Crystal  Space group  Method  Result  experiment
YRhIn4  Cmcm  r²SCAN  calculated bandgap 0.00 eV  -
Ru4RhPt4  I4/mmm  r²SCAN  real dielectric function ε_1(633 nm) -36; imaginary part of the dielectric constant at a wavelength of 633 nm 40  -
α-MnSO4  -  r2SCAN+U  mean atomic volume 12.1 A^3/atom  volume 12.09 Å³/atom (diffraction)
ScFe4Ga4Al4  I4/mmm  r²SCAN  enthalpy of formation -0.31 eV atom⁻¹  -
C34H28Cl4Cu2N2O8  P-1  r2SCAN+rVV10  nitrogen electric field gradient (V_zz) -8.87 ×10²¹ V/m²; N quadrupolar asymmetry parameter η_Q 0.44; unsigned quadrupole coupling constant (QCC) of N 4.38 MHz; highest ν_NQR(N) 3.77 MHz; copper electric field gradient (V_zz) -17.7 ×10²¹ V/m²; Cu quadrupolar asymmetry parameter η_Q 0.04  -
GdVO3  P-1  r2SCAN+U  B/G 2.75; P-wave velocity V_P 5.94 km s⁻¹; transverse sound velocity 2.94 km s⁻¹; mean sound speed 3.30 km s⁻¹; Debye temperature θ_D 423 K; minimum phonon thermal conductivity 1.2 W m-1 K-1  -
BaZn3Ge2  C2/m  r²SCAN  reflectivity for light of wavelength 450 nm 57 %; reflectivity for light of wavelength 550 nm 56 %; reflectivity for light of wavelength 633 nm 53 %; reflectivity for light of wavelength 650 nm 53 %  -
Ag8SiSe6  Pmn21  r²SCAN  nearest-neighbour Si–Se distance 2.28 Å; nearest-neighbour Ag–Se distance 2.57 Å  -